Simulation summary

[DFT (r2SCAN)] brannerite-type ZnV2O6 (C2/m): average volume per atom = 11.1 A^3/atom; vs experimental value: ZnV2O6 (C2): volume = 11.07 Å³/atom (diffraction)
[DFT (r2SCAN)] layered antiperovskite Na4OI2: formation energy = -1.46 eV atom⁻¹
[DFT (r2SCAN)] PbBiPo (P4/nmm, no. 129): ρ = 9.73 g cm⁻³, decomposition energy (negative if stable) = 111 meV per atom, cohesive energy = 2.55 eV atom⁻¹, total density of states (TDOS) at EF = 0.34 per eV per atom
[r²SCAN+rVV10] Ge3Br4Cl2 (P-1, no. 2): ρ = 3.83 g cm⁻³, decomposition energy (negative if stable) = 26 meV per atom, cohesive energy = 2.97 eV atom⁻¹
[a calculation of effective masses (r²SCAN on HSE06's structure, without spin-orbit coupling)] KSi2N3 (C2/c, no. 15): effective hole mass mh* along the direction of smallest mass = 0.59 m_0, highest hole effective mass in any crystal direction = 9.30 m_0, VB1–VB2 splitting at the VBM = 0.15 eV, minimum CB to CB+1 separation ΔE_min around the CBM = 0.05 eV, smallest separation ΔE_min to the next band for near-edge hole states = 0.00 eV
[hybrid DFT (HSE06)] ZnSb2 (I41/amd, no. 141): theoretical electronic band gap = 0.00 eV
[r²SCAN, harmonic] ThCo2B2 (I4/mmm): lowest zone-center optical phonon frequency from r2SCAN (imaginary modes shown as negative) = 130 cm-1, maximum Γ-point phonon frequency ω_max (r²SCAN, no non-analytic term correction) = 584 cm-1, lowest wavenumber of the cell-doubling phonons calculated with r2SCAN (negative if imaginary) = 77 cm-1, frequency of the most unstable phonon mode from r2SCAN (negative, or 0 if all modes are stable) = 0 cm-1, ω_max (r2SCAN) = 615 cm-1, centre of gravity of the r²SCAN vibrational density of states = 328 cm-1
[DFT (r2SCAN)] NaAlH4 (I41/a, no. 88): average volume per atom = 11.3 A^3/atom; vs experimental value: volume = 11.92 Å³/atom (diffraction)
[r²SCAN+rVV10] ZrMo3 (Pm-3n, no. 223): magnetization M = 0.00 μB/atom
[r²SCAN+rVV10] ScOBr (Pmmn, no. 59): total (electronic + ionic) dielectric constant = 8.8
[DFT (r2SCAN)] KGaSnO4 (Pmc21): theoretical electronic band gap = 2.69 eV
[DFT (r2SCAN)] double perovskite NaCa2IO6: formation energy = -1.98 eV atom⁻¹
[DFT (r2SCAN)] Nd2CuO4-type La2PdO4: average volume per atom = 14.9 A^3/atom; vs experimental value: volume = 14.82 Å³/atom (diffraction)
[time-dependent LDA] LaP5 (P21/m, no. 11): main EELS peak energy (TDDFT) = 17.8 eV
[DFT (r2SCAN)] AlIrS (P213, no. 198): ρ = 8.29 g cm⁻³, decomposition energy (negative if stable) = 645 meV per atom, cohesive energy = 4.86 eV atom⁻¹, total density of states (TDOS) at EF = 0.53 per eV per atom
[DFT (r2SCAN)] MgTaO(PO4)F2 (Cmce, no. 64): optical permittivity ε_opt = 2.97, min ω_opt(Γ) = 34 cm-1, highest zone-centre vibrational frequency including the LO shift = 1170 cm-1, lowest polar phonon frequency = 46 cm-1, birefringence Δn at zero frequency = 3.95
[DFT (r2SCAN)] Na2SrHgSb2 (Pmc21, no. 26): ρ = 5.42 g cm⁻³, decomposition energy (negative if stable) = -25 meV per atom, cohesive energy = 2.30 eV atom⁻¹
[hybrid DFT (HSE06)] AgReO4 (I41/a, no. 88): theoretical electronic band gap = 3.61 eV
[DFT (r2SCAN)] AcCuCdSe3 (Cmcm, no. 63): ρ = 7.40 g cm⁻³, cohesive energy = 3.91 eV atom⁻¹
[DFT (r2SCAN)] K2CuTaO4 (P4/mmm, no. 123): total (electronic + ionic) dielectric constant = 44.8
[r²SCAN+rVV10] TeCl4 (Pna21, no. 33): magnetization M = 0.00 μB/atom
[DFT (r2SCAN)] ScSbTe (P4/nmm, no. 129): phonon-limited electrical resistivity at 300 K in the lowest-resistivity direction = 15.36 μΩ-cm, ratio of the resistivity along the least conductive direction to that along the most conductive = 14.78, ρph(77 K) from Ziman's formula with r2SCAN = 3.86 μΩ-cm, temperature coefficient of the phonon-limited resistivity at 300 K in r2SCAN = 0.35 % per K, Drude momentum relaxation time at T = 300 K calculated with r²SCAN = 13.2 fs, unscreened plasma frequency ωp from the r²SCAN functional = 4.08 eV
[Boltzmann equation in PET-MAD, on a structure that the potential relaxed and DFT didn't] Y3PS3 (Pm-3m, no. 221), temperature: 300: mean LTC at 300 K (phonon Boltzmann equation, machine-learned force field) = 9.55 W/(m·K), lattice thermal conductivity (LTC) along the highest-LTC direction, MLFF-based BTE, 300 K = 9.55 W/(m·K), MLIP-BTE phonon thermal conductivity at 300 K, minimised over all directions = 9.55 W/(m·K), max/min LTC anisotropy at 300 K (MLIP-BTE) = 1.00, isotopically pure mean κL at 300 K (MLIP, BTE) = 9.57 W/(m·K), mean relative phonon linewidth at 300 K (BTE, machine-learning potential) = 1.9 %
[DFT (r2SCAN)] WRe2Se4 (P-1): theoretical electronic band gap = 1.30 eV